Q: What does PBE give for InSc₅N₆ (P2/m, no. 10)?
A: The V/N is 12 Å³/atom.

Q: What does LDA give for Zr₂SrBaO₆ (Imm2, no. 44)?
A: The V/N is 14 Å³/atom.

Task: estimate the PBEsol result for Cd₃Nb₂Sb₄ (P4̄3m, no. 215).
Answer: V/N 28 Å³/atom

Q: What does MACE-MPA-0 (machine-learned potential) give for SnSiO4 (Cmmm)?
A: The V/N is 10 Å³/atom.

Task: estimate the Stillinger-Weber (force field) result for ZnHg₃S₄ (Amm2, no. 38).
Answer: V/N 24 Å³/atom

Task: estimate the PBE result for platinum dibismuthide (I4/mmm, no. 139).
Answer: V/N 26 Å³/atom
In experiments on PtBi2 (Pa-3), the volume is 25.08 Å³/atom (diffraction).

Q: What does PBE+D3(BJ) give for tungsten(IV) telluride (Pmn2₁, no. 31)?
A: The V/N is 25 Å³/atom.

Q: What does r²SCAN give for zinc-blende cadmium(II) selenide?
A: The V/N is 29 Å³/atom.
Measurements on CdSe (P63mc) find a volume of 28.05 Å³/atom (diffraction).

Task: estimate the PET-OMat-S (machine-learned potential) result for fcc palladium.
Answer: V/N 15 Å³/atom
As measured, it has a volume of 14.71 Å³/atom (diffraction).

Q: What does PBE give for IrRu (P4/mmm, no. 123)?
A: The V/N is 14 Å³/atom.

Task: estimate the EAM (force field) result for Ni (Fm-3m).
Answer: V/N 11 Å³/atom
In the lab, it shows a volume of 10.94 Å³/atom (diffraction).

Q: What does r2SCAN+D3(BJ) give for PAsO₄ (Pnma, no. 62)?
A: The V/N is 12 Å³/atom.
Experimentally, PAsO4 (Pnma) has a volume of 12.71 Å³/atom (diffraction).